GeSi5C5Sn (Cm) was studied in GGA-PBEsol, where its density of electronic states g(E) within roughly 0.4 eV on either side of the Fermi level equals 0.103 states/eV per atom. Zr4MoN5 (R-3m) (on the lattice of Ti4MoN5) was studied in GGA-PBEsol, where its mean nearest-neighbor separation equals 2.102 angstrom and its average distance from the Zr site to its 6 nearest neighbors equals 2.124 angstrom. PtNi3GeSi3 (Pm) was studied in PET-OMat-S (machine-learned potential), where its Voigt–Reuss–Hill shear modulus equals 60.40 GPa and its E_Hill equals 160.6 GPa. Hf3NbFe8 (P3m1) was studied in GGA-PBEsol, where its density of electronic states g(E) within roughly 0.4 eV on either side of the Fermi level equals 0.918 states/eV per atom, its degree of spin polarisation around EF equals -4.02 % and its highest spin moment of any atom equals 2.033 μB. As measured, unstrained InN (P63mc) has a volume of 15.39 Å³/atom (diffraction). rock salt indium nitride (+1.5% biaxial strain in the (001) plane) was studied in DFT-LDA, where its cell volume per atom equals 12.6 A^3/atom. Ag5In4Sn (Cm) (-1% biaxial strain in the (010) plane) was studied in r²SCAN, where its unit cell dimension a equals 19.24 angstrom, its b-axis length equals 3.130 angstrom, its cell parameter along the c axis equals 7.125 angstrom, its volumetric mass density equals 8.653 g/cm3, its mean nearest-neighbor separation equals 2.881 angstrom and its minimum first-shell distance around In equals 2.854 angstrom. CsCl-type LiAu (Pm-3m) (+1% biaxial strain in the (111) plane) was studied in GGA-PBEsol, where its density of electronic states g(E) within roughly 0.2 eV on either side of the Fermi level equals 0.243 states/eV per atom, its mean carrier speed at the Fermi energy equals 11.10 10⁵ m/s, its strain energy Es equals 1.392 meV/atom and its average in-plane stress (tensile positive) equals 1.482 GPa. Nb2S5 (Pbam) was studied in GGA-PBEsol, where its wavenumber of the lowest-lying optical phonon at the Brillouin zone centre (negative if imaginary) equals -38.85 1/cm. Within GGA-PBEsol, CuRh2O4 (Fd-3m) (at 9 GPa) is found to have a unit cell dimension a of 8.358 angstrom, a volumetric mass density of 7.584 g/cm3, a mean nearest-neighbor separation of 1.966 angstrom, a minimum first-shell distance around Cu of 1.947 angstrom, a maximum first-shell bond length around copper of 1.947 angstrom and a relative change in volume ΔV/V0 of -4.211 %. Within WC, BiAlO3 (P4mm) is found to have a calculated energy gap of 1.86 eV. Within SevenNet-l3i5 (machine-learned potential), perovskite-type rubidium niobate (Amm2) is found to have a wavenumber of the lowest-lying optical phonon at the Brillouin zone centre (negative if imaginary) of 107.7 1/cm. Within non-SCC DFTB (tight binding), SiO2 (silica) (P1) (-0.5% biaxial strain in the (001) plane) is found to have a strain energy Es of 0.178 meV/atom and an average in-plane stress (tensile positive) of -0.311 GPa. When ZnTe (F-43m) is measured, the band gap is 2.26 eV (cubic, 300 K). Within GW (G0W0 from PBE), ZnTe (zinc telluride) (F-43m) is found to have a calculated minimum direct band gap of 1.753 eV. MgNiF4 (Cmmm) was studied in PBE+U, where its net magnetic moment μ equals 0.33 μB per atom. Within PET-OMAD-S (machine-learned potential), TiSiC2 (R3m) is found to have a wavenumber of the lowest-lying optical phonon at the Brillouin zone centre (negative if imaginary) of 158.0 1/cm. Zn4SbB3O10 (Cm) (+3% uniaxial strain along [100], other dimensions held) was studied in GGA-PBE, where its mean nearest-neighbor separation equals 1.594 angstrom, its minimum first-shell distance around B equals 1.380 angstrom and its maximum first-shell bond length around boron equals 1.401 angstrom. CaCl2-type calcium bromide (Pnnm) (+1% uniaxial strain along [010]) was studied in GGA-PBEsol, where its static relative permittivity equals 7.5. Experiment gives Ba2YNbO6 (Fm-3m) a volume of 14.99 Å³/atom (diffraction). Within r²SCAN, Ba2YNbO6 (BYNO) (Fm-3m) is found to have a cell volume per atom of 15.1 A^3/atom. Cs4BiNbBr12 (R-3m) was studied in r²SCAN, where its hole eff. mass (directional harmonic avg.) equals 2.303 m_0. Ga4TeSe3 (P3m1) (-2.4% uniaxial strain along [11-20]) was studied in PBE+D3(BJ), where its mean lateral strain ε_lat equals 0.511 %. Within GGA-PBE, elpasolite Cs2LiYCl6 (Fm-3m) (-2.4% uniaxial strain along [001], other dimensions held) is found to have a strain energy Es of 1.830 meV/atom and a uniaxial stress (tension positive) of -0.764 GPa. A sheet of CuCoSeTe (on the lattice of FeCoSeTe) was studied in revPBE (remark: doubtful), where its workfunction equals 4.52 eV. ordered Ga0.5In0.5As0.5Sb0.5 (R3m) was studied in PBE+D3(BJ), where its bulk elastic modulus equals 48 GPa. Within GGA-PBE, Ba2ZrRuO6 (C2/m) is found to have a formation energy per atom of -2.41 eV per atom. Within SevenNet-l3i5 (machine-learned potential), SrTaNb2O6 (Amm2) (-1.6% uniaxial strain along [001]) is found to have a strain energy Es of 2.157 meV/atom and a uniaxial stress (tension positive) of -3.279 GPa. Within GGA-PBE, Pd6GeSi2 (P-6) is found to have a cell volume per atom of 14.8 A^3/atom. Within DFT-LDA, TiReS4 (P-6m2) is found to have a cell volume per atom of 16.9 A^3/atom. Within GGA-PBE, ordered Sn0.25Ge0.75S0.25Se0.75 (Pmm2) (-0.75% uniaxial strain along [001]) is found to have a calculated energy gap of 0.00 eV. In the lab, Zr2Fe12P7 (P-6) shows a = 9, c = 3.592 Å (hP21). Zr2Fe12P7 (P-6) was studied in GGA-PBE, where its unit cell dimension a equals 8.850 angstrom and its cell parameter along the c axis equals 3.589 angstrom. Co3TeO6 (R-3) was studied in GGA-PBEsol, where its volumetric mass density equals 6.163 g/cm3, its mean nearest-neighbor separation equals 1.951 angstrom, its unit cell dimension a equals 8.264 angstrom, its cell parameter along the c axis equals 10.94 angstrom and its average distance from the Co site to its 6 nearest neighbors equals 2.118 angstrom. MgSnO2 (P4/nmm) was studied in rVV10, where its hole eff. mass (directional harmonic avg.) equals 0.909 m_0. marcasite-type RuSb2 (Pnnm) (+2.4% biaxial strain in the (001) plane, other dimensions held) was studied in GGA-PBE, where its wavenumber of the lowest-lying optical phonon at the Brillouin zone centre (negative if imaginary) equals 82.78 1/cm.